cubic HgNaBr3 [Pm-3m, cubic] was studied in PBEsol, where its volume equals 33 A^3/atom. Within HSEsol, tetragonal Rb2CsAsO4 [I-42m, tetragonal] is found to have a volume of 21 A^3/atom. Within r2SCAN+rVV10, Ti4MnMoNi2 [P4/mmm] is found to have a volume of 14 A^3/atom. orthorhombic PbSnBeMgP4 [Ama2, orthorhombic] was studied in SG4, where its volume equals 22 A^3/atom. W2Pt3 [I4/mmm] was studied in PBEsol, where its volume equals 15 A^3/atom. Within optB86b-vdW, rock-salt germanium monotelluride is found to have a volume of 27 A^3/atom. In the lab, GeTe (Fm-3m) shows a volume of 27.16 Å³/atom (diffraction). Within PET-OMat-S (machine-learned potential), tetragonal OsNaCsO4 [I-4, tetragonal] (+2% uniaxial strain along [001]) is found to have a volume of 25 A^3/atom. Within BEEF-vdW, trigonal AlGaPAs [P3m1, trigonal] (+1.5% biaxial strain in the (0001) plane) is found to have a volume of 23 A^3/atom.